At the EAM (force field) level, B2 CoFe (Pm3̄m) (-0.8% [001] uniaxial strain) shows a volume of 11 Å³ per atom. Experimentally, unstrained CoFe (Pm-3m) has a volume of 11.66 Å³/atom (diffraction). At the HSE06+D3 level, C4H3RuO4P (Cc) (remark: doubtful) shows a mean electron effective mass of 4.26 electron masses. According to SG4, Cr₅Ga₂C₃ (R3̄m) has a density of states within about 0.2 eV of the Fermi level of 0.992 states/eV per atom. At the PET-MAD-S 1.6 (machine-learned potential) level, SrIr₂P₂ (I4/mmm) (-3% [110] uniaxial strain) shows an energy relative to the unstrained cell of 14.32 meV/atom and a uniaxial stress, positive in tension of -8.504 GPa. According to LDA, Pt₅S₅O₃ (Cm) has a density of states within about 0.4 eV of the Fermi level of 0.376 states/eV per atom. According to rVV10, C₉H₃Cl₂NO₂S (C2/c) (under 1.5 GPa pressure) has a mean electron effective mass of 4.72 electron masses. At the MS-PBEl level, CsMnOsO₆ (P312) shows a net magnetic moment of 0.4 μB per atom. At the r2SCAN level, VNi₂Al (P4/mmm) ((001) biaxial strain, ε = -2%) shows a lattice constant a of 2.597 Å, a lattice constant c of 6.857 Å, a density of 7.014 g/cm³, a mean distance to the nearest neighbour of 2.489 Å, a shortest distance from Al to its first shell of neighbours of 2.466 Å and a longest distance from Al to its first shell of neighbours of 2.597 Å.